{"compound": "Na₃SiTe₃", "space_group": "P2₁/c, No. 14", "method": "r²SCAN+rVV10", "compression modulus [GPa]": 21}
{"compound": "Zr2TcAu", "space_group": "Fm-3m", "method": "r2SCAN meta-GGA", "compression modulus [GPa]": 165}
{"compound": "Sr₁₂CaAu₇", "space_group": "R-3, No. 148", "method": "r2SCAN meta-GGA", "compression modulus [GPa]": 21}
{"compound": "ordered Mg₀.₇₅Zn₀.₂₅Se", "space_group": "P-43m, No. 215", "method": "r²SCAN+rVV10", "compression modulus [GPa]": 54}
{"compound": "ordered CuGa₀.₅Al₀.₅Te₂", "space_group": "I-4, No. 82", "method": "r2SCAN meta-GGA", "compression modulus [GPa]": 55}
{"compound": "LaRhGa₃", "space_group": "Cmcm, No. 63", "method": "r2SCAN meta-GGA", "compression modulus [GPa]": 100}
{"compound": "HoMn6Sn4Ge2", "space_group": "P6/mmm", "method": "r2SCAN meta-GGA", "compression modulus [GPa]": 67}
{"compound": "CoW₇(P₂O₇)₈", "space_group": "P-1, No. 2", "method": "r²SCAN+U", "compression modulus [GPa]": 59}
{"compound": "Ni7Pt3", "space_group": "Pmm2", "method": "r2SCAN meta-GGA", "compression modulus [GPa]": 222}
{"compound": "YRuAl", "space_group": "Pnma", "method": "r²SCAN+rVV10", "compression modulus [GPa]": 118}
{"compound": "orthorhombic bismuth ferrite", "method": "r²SCAN+U", "compression modulus [GPa]": 181, "expt.": "BiFeO3 (R3c): bulk modulus = 100 GPa (powder, synchrotron XRD in a diamond anvil cell at room temperature)"}
{"compound": "ZrCo2B2", "space_group": "I4/mmm", "method": "r2SCAN meta-GGA", "compression modulus [GPa]": 244}
{"compound": "ScMoO₄", "space_group": "P2/c, No. 13", "method": "r2SCAN meta-GGA", "compression modulus [GPa]": 136}
{"compound": "cubic lithium antimonide", "method": "r²SCAN+rVV10", "compression modulus [GPa]": 34}
{"compound": "Y₄ZrN₅", "space_group": "Immm, No. 71", "method": "r2SCAN meta-GGA", "compression modulus [GPa]": 187}
{"compound": "Li₈Nb₂O₉", "space_group": "P-1, No. 2", "method": "r2SCAN meta-GGA", "compression modulus [GPa]": 106}
{"compound": "Tl₂Ca₃O₆", "space_group": "Pbam, No. 55", "method": "r2SCAN meta-GGA", "compression modulus [GPa]": 112}
{"compound": "IrGe", "space_group": "Pnma, No. 62", "method": "DFT (PBEsol)", "compression modulus [GPa]": 193}
{"compound": "NbCoGe", "space_group": "Pnma", "method": "r2SCAN meta-GGA", "compression modulus [GPa]": 191}
{"compound": "barium metaniobate (BaNb₂O₆)", "space_group": "Pbam, No. 55", "method": "r2SCAN meta-GGA", "compression modulus [GPa]": 129}
{"compound": "MgZn₂S₃", "space_group": "Cc, No. 9", "method": "r²SCAN+rVV10", "compression modulus [GPa]": 74}
{"compound": "Sc₆As₂S", "space_group": "C2/m, No. 12", "method": "r²SCAN+rVV10", "compression modulus [GPa]": 85}
{"compound": "Cu3AsS4", "space_group": "Pmn21", "method": "DFT (PBEsol)", "compression modulus [GPa]": 86}
{"compound": "ZnMnCr4S8", "space_group": "F-43m", "method": "r2SCAN meta-GGA", "compression modulus [GPa]": 91}